Computed values

With HSE06, we obtain for Nb₇Mo₃ [#12] a cell volume per atom of 17 Å3/atom.
Calculations on Sn3GeTe4 [P2/c] with MACE-MPA-0 (machine-learned potential) yield a cell volume per atom of 31 Å3/atom.
With rVV10, we obtain for MoZrSeTe3 [P3m1] a cell volume per atom of 28 Å3/atom.
Calculations on Hf4NbS8Te2 [P3m1] with r²SCAN+rVV10 yield a cell volume per atom of 23 Å3/atom.
With PBEsol, we obtain for Zn₃Ag₇ [#12] (-2% biaxial strain in the (001) plane) a cell volume per atom of 16 Å3/atom.
With r²SCAN+rVV10, we obtain for RhLuLiSb [#216] a cell volume per atom of 17 Å3/atom.
With PET-OMat-S+D3(BJ) (machine-learned potential), we obtain for C₇H₁₂Cl₆N₆O₆ [#5] (at 1 GPa) a cell volume per atom of 11 Å3/atom. When C7H12Cl6N6O6 (C2) at ambient pressure is measured, the volume is 12.30 Å³/atom (295 K, diffraction).
With PBEsol, we obtain for Ag₂S₃ [#43] a cell volume per atom of 22 Å3/atom.
Calculations on C₂H₃P [#36] (at 4.5 GPa) with vdW-DF3-opt2 yield a cell volume per atom of 10 Å3/atom.
Calculations on Ta₂Sn₂SSe₇ [#156] (-1.6% biaxial strain in the (0001) plane) with rev-vdW-DF2 yield a cell volume per atom of 23 Å3/atom.
Calculations on UV2 [Fd-3m] (+3% uniaxial strain along [001]) with HISS yield a cell volume per atom of 16 Å3/atom.
Calculations on chalcopyrite zinc tin antimonide with HISS yield a cell volume per atom of 31 Å3/atom.